Calculations on a neutral vacancy on the O sublattice (next to 1 Ge) in melilite-type Ba$_2$ZnGe$_2$O$_7$ (24-atom cell) with HSE06 yield a computed widest gap near the Fermi level of 4.047 eV and a computed gap between filled and empty levels of 4.047 eV.

Calculations on wurtzite CdTe in P63mc with HSE06@PBE yield a computed widest gap near the Fermi level of 1.553 eV and a computed gap between filled and empty levels of 1.553 eV. In the lab, CdTe (wurtzite, P63mc) shows a band gap of 1.53 eV (nanostructure, micro-photoluminescence).

With PBE0@PBE, we obtain for Ge at the Sn position in β-tin(IV) nitride (1 in 12) a computed widest gap near the Fermi level of 2.082 eV and a computed gap between filled and empty levels of 2.082 eV. Measurements on undoped Sn3N4 (Fd-3m) find a band gap of 1.6 eV (powder, soft X-ray absorption and emission spectroscopy).

Calculations on neutral O in an interstitial position in ordered Ga$_{0.375}$Al$_{0.625}$As in P3m1 (48-atom cell) with HSE06@PBE yield a computed widest gap near the Fermi level of 1.583 eV and a computed gap between filled and empty levels of 1.583 eV.

Calculations on ordered Ge$_{1.5}$Si$_{1.5}$N$_4$ in Cc with HSEsol yield a computed widest gap near the Fermi level of 4.540 eV and a computed gap between filled and empty levels of 4.540 eV.

Calculations on a neutral vacancy on the Ga sublattice in InGa$_2$N$_3$ in I$\bar{4}$m2 (under +2% of biaxial strain in the (001) plane (on the ordered crystal's own axes), 30-atom cell) with PBEsol yield a computed widest gap near the Fermi level of 0.327 eV and a computed gap between filled and empty levels of 0.132 eV.

Calculations on Hf at the Sc position in ordered Sc$_{0.5}$In$_{0.5}$N in R$\bar{3}$m (1 in 7) with r2SCAN yield a computed widest gap near the Fermi level of 2.277 eV and a computed gap between filled and empty levels of 0.000 eV.

With PBE, we obtain for O substituting for N (next to 1 Al, 2 Ga and 1 Sc) in ScGaAl2N4 in Pm (under +1.6% of biaxial strain in the (001) plane ({10-10} on the underlying hexagonal axes), 12.5% O) a computed widest gap near the Fermi level of 2.264 eV and a computed gap between filled and empty levels of 0.000 eV.

Calculations on a nanosheet of BiSbSe$_3$ with HSE06@PBE yield a computed widest gap near the Fermi level of 1.200 eV and a computed gap between filled and empty levels of 1.200 eV.

With PBE+D4, we obtain for N at the O position (next to 3 In and 1 Zn) in IGZO in R3m (1 in 16) a computed widest gap near the Fermi level of 0.786 eV and a computed gap between filled and empty levels of 0.000 eV. As measured, undoped InGaZnO4 (R-3m) has a band gap of 3.5 eV (single crystal).

With PBE, we obtain for cadmium(II) sulfide in R3m a computed widest gap near the Fermi level of 1.040 eV and a computed gap between filled and empty levels of 1.040 eV. Experimentally, CdS (P63mc) has a band gap of 2.42 eV.

With LDA, we obtain for zinc metasilicate in Imm2 a computed widest gap near the Fermi level of 2.508 eV and a computed gap between filled and empty levels of 2.508 eV.

With PBE, we obtain for a neutral native Ge interstitial in ordered Ge$_{0.75}$Si$_{0.25}$O$_2$ in C2 (24-atom cell) a computed widest gap near the Fermi level of 2.564 eV and a computed gap between filled and empty levels of 2.564 eV.

With r²SCAN+rVV10, we obtain for aluminium oxide in R3m a computed widest gap near the Fermi level of 4.920 eV and a computed gap between filled and empty levels of 4.920 eV. When Al2O3 (hR10, R-3c) is measured, the band gap is 8.7 eV (ceramic, >99% purity).

Calculations on C substituting for N (site 1 of 3) in Ga5AlN6 in P31m (5.56% C) with PBE (remark: doubtful: the moment doesn't fit the electron count, so bands are partly filled on this k-mesh) yield a computed widest gap near the Fermi level of 1.782 eV and a computed gap between filled and empty levels of 0.000 eV.

Calculations on neutral O in an interstitial position in WMoS$_2$Se$_2$ in P3m1 (36-atom cell) with PBE0 yield a computed widest gap near the Fermi level of 1.115 eV and a computed gap between filled and empty levels of 1.115 eV. As measured, WMoS2Se2 (alloy, P63/mmc) has an optical gap of 1.74 eV (nanostructure, UV-Vis absorbance).

Calculations on a neutral Na vacancy in monoclinic NaOH in P21/m (24-atom cell) with PBEsol yield a computed widest gap near the Fermi level of 3.112 eV and a computed gap between filled and empty levels of 0.000 eV.

Calculations on In2GaAl3N6 in Cm with PBE yield a computed widest gap near the Fermi level of 1.634 eV and a computed gap between filled and empty levels of 1.634 eV.

Calculations on Hf at the Lu position in A-type lutetium(III) oxide (under -1.5% of biaxial strain in the (0001) plane, 1 in 12) with PBEsol yield a computed widest gap near the Fermi level of 3.809 eV and a computed gap between filled and empty levels of 0.000 eV. Experimentally, undoped Lu2O3 (cubic, Ia-3) has a band gap of 5.8 eV.

Calculations on Si at the Ga position in CuAu-ordered In$_{0.5}$Ga$_{0.5}$P in P$\bar{4}$m2 (25% Si) with RPBE yield a computed widest gap near the Fermi level of 0.762 eV and a computed gap between filled and empty levels of 0.000 eV. Experimentally, In0.5Ga0.5P (phase not stated) has a band gap of 1.83 eV (p-type).

With r2SCAN, we obtain for Cr2O3 in R-3c a computed widest gap near the Fermi level of 2.590 eV and a computed gap between filled and empty levels of 2.590 eV. In the lab, it shows a band gap of 3.3 eV (crystalline).

With PBEsol+D3, we obtain for Ga at the Cd position (site 1 of 5) in Cd$_5$Zn$_3$S$_4$Se$_4$ in Cm (10% Ga) a computed widest gap near the Fermi level of 0.678 eV and a computed gap between filled and empty levels of 0.000 eV.

Calculations on neutral Se on the Te site (site 1 of 2) in InGa$_3$TeSe$_3$ in P1 (32-atom cell) with HSE06@PBE yield a computed widest gap near the Fermi level of 1.011 eV and a computed gap between filled and empty levels of 1.011 eV.

With PBEsol+U, we obtain for HfZr$_2$TiO$_8$ in Cmm2 a computed widest gap near the Fermi level of 2.726 eV and a computed gap between filled and empty levels of 2.726 eV.

With PBE, we obtain for P at the O position (site 1 of 2) in ordered In$_{1.5}$Ga$_{0.5}$O$_3$ in R3 (16.7% P) a computed widest gap near the Fermi level of 0.525 eV and a computed gap between filled and empty levels of 0.000 eV.

Calculations on a nanosheet of gallium germanium telluride with HSE06 yield a computed widest gap near the Fermi level of 1.389 eV and a computed gap between filled and empty levels of 1.389 eV.

With PW91, we obtain for Al at the Zn position in zinc-blende ZnTe (12.5% Al) a computed widest gap near the Fermi level of 0.908 eV and a computed gap between filled and empty levels of 0.000 eV. In experiments on undoped ZnTe (F-43m), the band gap is 2.39 eV (2 K).

Calculations on Sn$_5$SiC$_6$ in P31m with PBE yield a computed widest gap near the Fermi level of 2.109 eV and a computed gap between filled and empty levels of 2.109 eV.

With r²SCAN+rVV10, we obtain for Ta at the W position (site 1 of 4) in ordered WS$_{1.75}$Se$_{0.25}$ in P3m1 (1 in 16) a computed widest gap near the Fermi level of 0.577 eV and a computed gap between filled and empty levels of 0.000 eV.

Calculations on Ta at the Hf position (site 1 of 2) in ordered Hf$_{0.75}$Zr$_{0.25}$O$_2$ in P$\bar{4}$m2 (8.33% Ta) with r2SCAN yield a computed widest gap near the Fermi level of 3.934 eV and a computed gap between filled and empty levels of 0.461 eV.

With B3LYP, we obtain for CuAlCr$_4$S$_8$ in I$\bar{4}$m2 a computed widest gap near the Fermi level of 1.897 eV, a computed gap between filled and empty levels of 1.897 eV and a largest spin moment on one atom of 3.050 μB. Experimentally, CuAlCr4S8 (orthorhombic distorted breathing pyrochlore, Imm2) has an ordered moment of 2.2 μB (for Cr, 2 K, powder neutron diffraction).

Calculations on In at the Ga position in wurtzite gallium(III) nitride (1 in 18) with HSE06@PBE yield a computed widest gap near the Fermi level of 2.712 eV and a computed gap between filled and empty levels of 2.712 eV. Experiment gives undoped GaN (P63mc) a band gap of 3.4 eV (bulk).